DFT results

crystal	symmetry	case	theory	result	measured
CaLa$_{2}$IrO$_{6}$	P$\bar{1}$, triclinic	-	r2SCAN	atomic volume 15.0 Å3/atom	-
CuMgCoO3	C2	-	r²SCAN+U	atomic volume 9.6 Å3/atom	-
Si2B11P	Cm	-	r2SCAN	shear modulus 172 GPa; tensile modulus 394 GPa	-
MnCoSi$_{2}$	P2$_{1}$, monoclinic	-	r2SCAN	E$_{f}$ -0.36 eV per atom	-
HfZn$_{3}$(10$\bar{1}$0) slab	P6$_{3}$/mmc, hexagonal	-	r2SCAN	work function 4.37 eV	-
SiP$_{2}$O$_{7}$	R$\bar{3}$, rhombohedral	-	diffusion Monte Carlo on cohesion (with LDA's fixed nodes, against r²SCAN)	DMC correction to E$_{coh}$ 0.00 eV per atom	-
Be2AlNbN4	I-42m	-	r²SCAN+rVV10	E$_{f}$ -1.23 eV per atom	-
Ba$_{3}$SrO$_{3}$	R3m, rhombohedral	-	r2SCAN	theoretical band gap E$_{g}$ 0.00 eV	-
WAsO$_{4}$	P1, triclinic	-	r²SCAN+rVV10	mass density 5.86 g/cm^3; energy relative to competing phases 40 meV/atom; crystal binding energy relative to isolated atoms 5.68 eV per atom	-
Th$_{3}$IrO$_{4}$H$_{4}$(101) slab	P4/mmm, tetragonal	-	r²SCAN+rVV10	surface energy 1.21 J/m²	-
Ce2ReN3	Immm	-	r2SCAN	atomic volume 14.1 Å3/atom	-
Mg$_{2}$Al$_{2}$O$_{5}$	P$\bar{1}$, triclinic	-	r2SCAN	E$_{f}$ -3.14 eV per atom	-
Li$_{2}$B$_{3}$O$_{2}$N$_{2}$F	Cmc2$_{1}$, orthorhombic	-	r2SCAN	net magnetization 0.00 μ_B/atom	-
FeSnSe$_{2}$O$_{6}$	P$\bar{1}$, triclinic	-	r²SCAN+U+rVV10	mass density 5.05 g/cm^3; energy relative to competing phases 84 meV/atom	-
orthorhombic CuGeO$_{3}$	-	-	r2SCAN	theoretical E$_{g}$^dir 1.98 eV	CuGeO3 (dehydrated dioptase type, R-3): band gap = 3.47 eV (powder, 300 K, UV-VIS reflectance)
Ba$_{2}$OTe	P4/nmm, tetragonal	-	r²SCAN+rVV10	shear modulus 18 GPa; tensile modulus 47 GPa	-
GeMo2N4	Pca21	no spin	r2SCAN	mass density 6.95 g/cm^3; crystal binding energy relative to isolated atoms 5.23 eV per atom; density of states at the Fermi energy 0.308 per eV per atom	-
Ni$_{3}$HfO$_{5}$	P2$_{1}$/c, monoclinic	-	r²SCAN+U	mass density 7.55 g/cm^3; energy relative to competing phases 54 meV/atom	-
FeBe$_{2}$	Fd$\bar{3}$m, cubic	-	r2SCAN	ε at σ$_{max}$ in tension 28 %; [100] ideal tensile strength 42.7 GPa	-
SbTe$_{3}$	Im$\bar{3}$m, cubic	-	r²SCAN+rVV10	theoretical band gap E$_{g}$ 0.00 eV	-
MnAl4C4	P63/mmc	-	r2SCAN	E$_{f}$ -0.02 eV per atom	-
Ca$_{3}$La$_{2}$N$_{4}$	P$\bar{1}$, triclinic	-	r2SCAN	net magnetization 0.00 μ_B/atom	-
Sr$_{2}$CaSi$_{2}$O$_{7}$	P$\bar{4}$2$_{1}$m, tetragonal	-	HSE06	theoretical band gap E$_{g}$ 5.78 eV	-
PaNi	Cmcm, orthorhombic	-	r2SCAN	mass density 13.17 g/cm^3; crystal binding energy relative to isolated atoms 5.84 eV per atom; density of states at the Fermi energy 1.069 per eV per atom	-
Be$_{4}$SiO$_{3}$N$_{2}$	I$\bar{4}$m2, tetragonal	-	r2SCAN	E$_{f}$ -2.31 eV per atom	-
Ni$_{2}$W$_{2}$SiO$_{10}$	Cc, monoclinic	-	r²SCAN+U	net magnetization 0.00 μ_B/atom	-
ScVO4	P21212	-	r2SCAN	net magnetization 0.00 μ_B/atom	-
LaNbF$_{7}$	P2$_{1}$/c, monoclinic	-	HSE06+D3	atomic volume 13.1 Å3/atom	-
NiAs$_{2}$S$_{4}$	P$\bar{1}$, triclinic	-	r²SCAN+rVV10	atomic volume 22.1 Å3/atom	-
ZnNiRuO$_{4}$	Imm2, orthorhombic	-	r²SCAN+U	net magnetization 0.00 μ_B/atom	-
antiperovskite Mn3NiN	Pm-3m	-	r2SCAN	shear modulus 85 GPa; tensile modulus 212 GPa	-
BAsO$_{4}$	Cc, monoclinic	-	r²SCAN+rVV10	shear modulus 49 GPa; tensile modulus 118 GPa	-